First-principles data

r2SCAN run on KNaSnSi3As6 in P-1 finished: calculated band gap = 1.0 eV
r2SCAN run on Ta5Nb4Ni28 in C2/m finished: B0 = 237 GPa
r²SCAN, with faces that a learned potential relaxed and DFT didn't run on NaSrCaGeN3 in C2/m finished: energy of formation of a 5 nm nanocrystal based on surface slabs optimised with an ML potential instead of DFT = -0.586 eV/atom
r2SCAN run on GaAl4N5 in R3m finished: shear modulus G = 128 GPa, Young's modulus (Y) = 319 GPa
Boltzmann equation in r²SCAN+U run on Ca₂V₃O₈ in C2/m finished: proportion of κ_lat due to intermode phonon tunnelling at 300 K (Boltzmann transport, r²SCAN+U) = 10.10 %, mean fractional phonon linewidth ⟨Γ/ω⟩ at T = 300 K from r²SCAN+U = 3.5 %
HSE06 with independent particles, at long wavelengths run on Y2Cr3O12 in C222, wavelength: 193 finished: static refractive index (HSE06, independent-particle approximation) = 1.93, static birefringence Δn (HSE06, IPA) = 0.075
r2SCAN run on Be2GeCN4 in I-4 finished: net magnetization = 0.0 μ_B/atom
r2SCAN run on YAl₇N₈ in P3m1 finished: volume = 11 A^3/atom
Boltzmann equation in the hybrid HSE06 run on InSnTaO6 in P42nm, temperature: 300 finished: HSE06-BTE ⟨κl⟩ at 300 K = 16.36 W/(m·K), lattice contribution to the thermal conductivity at 300 K, minimized over direction (Boltzmann equation, HSE06 hybrid functional) = 16.10 W/(m·K), ratio of maximum to minimum directional lattice thermal conductivity at 300 K from the Boltzmann transport equation with HSE06 = 1.05, mean frequency-normalised phonon linewidth at 300 K from HSE06 Boltzmann transport = 1.45 %, coherence (tunnelling) conductivity normalised to total κL at 300 K (HSE06 + BTE) = 3.60 %
r2SCAN run on Zn2SiO4 in I-42d finished: dh = 0.0 pC/N, largest shear piezoelectric strain constant = 12.2 pC/N, maximum thickness-shear mode (TSM) coupling k² = 1.7 %
r²SCANh run on GaPa₃N₆ in Cmc2₁ finished: net magnetization = 0.0 μ_B/atom
HSE06 run on NaSr2Nb5O10 in Pmc21 finished: calculated minimum direct band gap = 2.28 eV
r2SCAN run on Lu₂HgS₄ in Fd3̄m finished: calculated minimum direct band gap = 0.63 eV, calculated band gap with SOC = 0.60 eV
r²SCANh run on NaCaBiTi₃O₃F₁₂ in Cc finished: formation energy from the elements = -3.4 eV/atom
r²SCAN+rVV10 run on LiTe3 in Im-3m, (110) surface finished: surface formation energy = 0.5 J/m²
r2SCAN run on Mn5FeBi3Sb3 in R3 finished: volume = 22 A^3/atom
r2SCAN run on CaZrSe₂(101̄7) surface in R3̄m (remark: perhaps lowered by a distortion) finished: surface formation energy = 0.6 J/m²
r2SCAN run on ordered BaLaHf₀.₅Ti₁.₅O₅N(11̄0) surface in P1 finished: surface formation energy = 1.0 J/m²
r²SCAN+U run on LaCuO3 in Cmcm, no spin finished: formation energy from the elements = -2.2 eV/atom
r²SCAN+U run on Mn2Sb2O7 in P31, (10-11) surface (remark: may be polar) finished: surface formation energy = 1.2 J/m²
r2SCAN run on Mn₃FeRh₆ in Cm finished: maximum on-site magnetic moment = 3.79 μ_B, net magnetization = 0.68 T, absolute value of the spin polarization at EF = 13 %, energy of the lowest non-ferromagnetic order relative to the ferromagnetic state = -25 meV per magnetic atom
r2SCAN run on MgV₂Co₃Sb₃ in Imm2 finished: formation energy from the elements = -0.3 eV/atom
Boltzmann equation in r²SCAN+U run on Mg₄VO₅ in R3̄m, temperature: 300 (remark: without scattering by spins) finished: κl,avg at T = 300 K from r²SCAN+U = 26.1 W/(m·K), smallest principal value of the lattice thermal conductivity tensor at 300 K from the Boltzmann transport equation with r²SCAN+U = 17.21 W/(m·K), κL,max/κL,min at 300 K from the r²SCAN+U phonon BTE = 1.77
HSE06 run on Ca₃V₂O₈ in P2₁/c finished: calculated minimum direct band gap = 5.63 eV, density = 2.55 g/cm3 [experimental value: Ca3V2O8 (II, trigonal, R3c): density 3.172 g/cm³; Ca3V2O8 (R3c): optical gap 3.55 eV (powder, UV-vis diffuse reflectance onset)]
r2SCAN run on Y₃TaO₇ in C222₁ finished: volume = 13 A^3/atom [experimental value: volume 13.17 Å³/atom (diffraction)]
r²SCAN+rVV10 run on Be₂PoTe in P3m1 finished: B0 = 56 GPa
r2SCAN run on Sc₃Zr₃TaN₈ in C2/m finished: density = 6.36 g/cm3, decomposition energy (negative if stable) = 32 meV per atom, cohesive energy per atom = 6.93 eV/atom, DOS(EF) = 0.15 per eV per atom
r²SCAN+rVV10 run on Ag₂Hg₃Ge₃S₆ in I4̄m2 finished: volume = 22 A^3/atom
Meep, on r²SCAN with the gap of HSE06 run on Zn₇GaCrSn₃ON₁₁ in Pmn2₁, gap: HSE06, wavelength: 193, period: 100, width: 30, height: 150 finished: wire grid polarizer contrast ratio at 193 nm = 51.8 dB, WGP transmission T (λ = 193 nm) = 27 %
r²SCAN+rVV10 run on Te₄S in C2 finished: shear modulus G = 12 GPa, Young's modulus (Y) = 30 GPa
r2SCAN run on Hf₅FeOs₂O in P4/mmm finished: formation energy from the elements = -1.0 eV/atom
r²SCAN+U run on CsTlNi₂Mo₃O₁₂ in P2₁3 finished: B0 = 47 GPa